First-principles data

[PBEsol] Ca2LaAlO (P4/mmm): volume = 22.9 Å³ per atom
[r²SCAN+rVV10] cubic MnZrF6 (Fm-3m): net magnetic moment = 0.62 μB per atom
[r²SCAN] Cs2GeCl5Br (I4mm): mean electron effective mass = 0.63 electron masses
[PBEsol] ZrTi5C6 (P4/mmm): resistivity at 300 K = 16.6 μΩ cm
[PET-OMat-S (machine-learned potential)] CaZrBi2 (R-3m), +2.4% uniaxial strain along [1-100], other dimensions held (remark: without LO-TO splitting): highest zone-center phonon frequency = 166 cm⁻¹
[r²SCAN] Ru2Rh2Co (Immm) (remark: without LO-TO splitting): highest zone-center phonon frequency = 238 cm⁻¹
[HLE16] LiCu2VSe3S (Cm) (remark: doubtful): hole mass (harmonic mean over directions) = 1.015 m_e
[B1WC] InS (Pnnm): computed band gap = 2.24 eV [lab value: band gap 1.9 eV (single crystal, 300 K, optical measurements)]
[r²SCAN] Ca3SeC3 (P-6m2), biaxially strained by +2% in the (0001) plane: energy relative to the unstrained cell = 7.624 meV/atom, mean in-plane stress, positive in tension = 3.183 GPa
[MACE-MPA-0+D3(BJ) (machine-learned potential)] CsCuSe (Cmcm), -2.4% strain applied along the [100] axis: lowest optical phonon at the zone centre (negative if imaginary) = 25.28 cm⁻¹
[r²SCAN] NaBiSe2 (R3m): volume = 27.5 Å³ per atom
[SevenNet-0 (machine-learned potential)] LaLu3O6 (Pmn21), biaxially strained by +2% in the (100) plane: energy relative to the unstrained cell = 8.038 meV/atom, mean in-plane stress, positive in tension = 4.932 GPa
[HSEsol] Sr2LaFeO6 (Fm-3m) (remark: not the ground state): elastic constant C11 = 297.9 GPa, elastic constant C12 = 74.73 GPa, elastic constant C44 = -23.15 GPa, largest spin moment on one atom = 2.754 μB
[LDA (VWN)] delta-Pd2Al3, biaxially strained by -1% in the (11-20) plane: density of states within about 0.2 eV of the Fermi level = 0.234 states/eV per atom
[MACE-MPA-0 (machine-learned potential)] CdMnTe2 (Pmm2) (remark: not the ground state): shear modulus (Hill average) = 12.85 GPa, Young's modulus (Hill average) = 34.64 GPa, Poisson's ratio (Hill average) = 0.348, longitudinal speed of sound in a polycrystal = 3.307 km/s, transverse speed of sound in a polycrystal = 1.598 km/s, elastic Debye temperature = 163.7 K
[BEEF-vdW] Ba2Pd3 (Immm), constrained to the Sr2Pd3 lattice: density of states within about 0.2 eV of the Fermi level = 0.260 states/eV per atom
[PBEsol] ordered Pd2Ge0.5Si0.5 (P4/mmm): density = 9.325 g/cm³, mean distance to the nearest neighbour = 2.458 Å, lattice constant a = 3.944 Å, lattice constant c = 6.026 Å, mean distance from the Pd site to its 4 nearest neighbours = 2.482 Å
[HSE06] LiZrIrSn (F-43m) (remark: without LO-TO splitting): highest zone-center phonon frequency = 387 cm⁻¹
[r²SCAN] KRbTl2O2 (Cm): hole mass (harmonic mean over directions) = 1.721 m_e
[PBEsol] YMnRuSi2 (I-4m2) (remark: doubtful: it relaxed to a cell whose proportions differ from the given one's by over 8%): volume = 15.8 Å³ per atom
[PBEsol] Nb3VSe10 (P1): density of states within about 0.4 eV of the Fermi level = 0.529 states/eV per atom, energy of mixing from Nb2Se5 and V2Se5 in the C2/c structure = 6.777 meV/atom
[HSE06] Zn3Ir (I4/mmm): computed band gap = 0.00 eV
[PET-MAD-S 1.6 (machine-learned potential)] MgCu2SiSeTe3 (Cm), biaxially strained by +1.5% in the (001) plane: energy relative to the unstrained cell = 2.217 meV/atom, mean in-plane stress, positive in tension = 0.892 GPa
[PBEsol] YbNi4Cd (F-43m), biaxially strained by -3% in the (111) plane, cell otherwise fixed (remark: without LO-TO splitting): highest zone-center phonon frequency = 363 cm⁻¹